DFT results

NaLiRh5CuAu4In20 (Cm) by DFT (r2SCAN) => ΔE$_f$ -0.35 eV atom⁻¹
Sr$_{16}$Ti$_{16}$O$_{47}$S (Fmm2) by DFT (r2SCAN) => ΔE$_f$ -3.40 eV atom⁻¹
La$_2$Hf$_3$O$_9$ (C2/c) by DFT (r2SCAN) => ΔE$_f$ -3.79 eV atom⁻¹
Nd$_3$AlBr$_3$ (Pm$\bar{3}$m) by r²SCAN+rVV10 => ΔE$_f$ -1.44 eV atom⁻¹
CsCl-type IrGa (Pm-3m) by DFT (r2SCAN) => ΔE$_f$ -0.43 eV atom⁻¹; vs expt.: formation enthalpy = -86.6 kJ/mol (give or take 0.019, by direct synthesis calorimetry)
LaPd$_4$AuSi (P4/mmm) by DFT (r2SCAN) => ΔE$_f$ -0.66 eV atom⁻¹
InGa$_2$Al$_3$As$_6$ (C222) by DFT (r2SCAN) => ΔE$_f$ -0.52 eV atom⁻¹
CsAgBr$_2$ (Cmcm) by r²SCAN+rVV10 => ΔE$_f$ -1.25 eV atom⁻¹
Zn$_3$SeS$_2$ (Cc) by hybrid DFT (HSE06) => ΔE$_f$ -0.93 eV atom⁻¹
ScNbO$_4$ (Cmcm) by DFT (r2SCAN) => ΔE$_f$ -3.22 eV atom⁻¹
YScO$_3$ (Pnma) by DFT (r2SCAN) => ΔE$_f$ -3.85 eV atom⁻¹
LiNiSn (P6$_3$/mmc) by r²SCAN+rVV10 => ΔE$_f$ -0.30 eV atom⁻¹
Ag$_2$BeSiTe$_4$ (I$\bar{4}$) by DFT (r2SCAN) => ΔE$_f$ -0.20 eV atom⁻¹
CsHf$_2$ZrTiN$_5$ (R3m) by r²SCAN+rVV10 => ΔE$_f$ -1.69 eV atom⁻¹
Ga$_2$O$_3$ (Cmc2$_1$) by hybrid DFT (HSE06) => ΔE$_f$ -1.90 eV atom⁻¹; vs expt.: Ga2O3 (C2/m): formation enthalpy = -1089 kJ/mol (298 K, Kubaschewski thermochemical tables)
Ba6Hf4O13 (P4/mmm) by DFT (r2SCAN) => ΔE$_f$ -3.41 eV atom⁻¹
NdFe4B (P6/mmm) by DFT (r2SCAN) => ΔE$_f$ -0.07 eV atom⁻¹
YZr$_2$N$_3$ (P$\bar{3}$m1) by DFT (r2SCAN) => ΔE$_f$ -1.96 eV atom⁻¹
Si$_2$ON$_2$ (Ima2) by DFT (r2SCAN) => ΔE$_f$ -1.82 eV atom⁻¹; vs expt.: Si2ON2 (Cmc21): formation enthalpy = -888 kJ/mol, or -1.84 eV/atom (powder, 298.15 K, Knudsen-cell mass spectrometry)
LaAgTe$_2$ (P$\bar{4}$2$_1$m) by r²SCAN+rVV10 => ΔE$_f$ -1.15 eV atom⁻¹
NaMg11Hf11TiB48 (P6/mmm) by DFT (PBEsol) => ΔE$_f$ -0.56 eV atom⁻¹
Nb2Mo2O11 (C2/m) by r²SCAN+rVV10 => ΔE$_f$ -2.45 eV atom⁻¹
Sr24HfOsW6N32 (P1) by r²SCANh => ΔE$_f$ -1.05 eV atom⁻¹
ThRuAlH$_2$ (P6$_3$/mmc) by DFT (r2SCAN) => ΔE$_f$ -0.56 eV atom⁻¹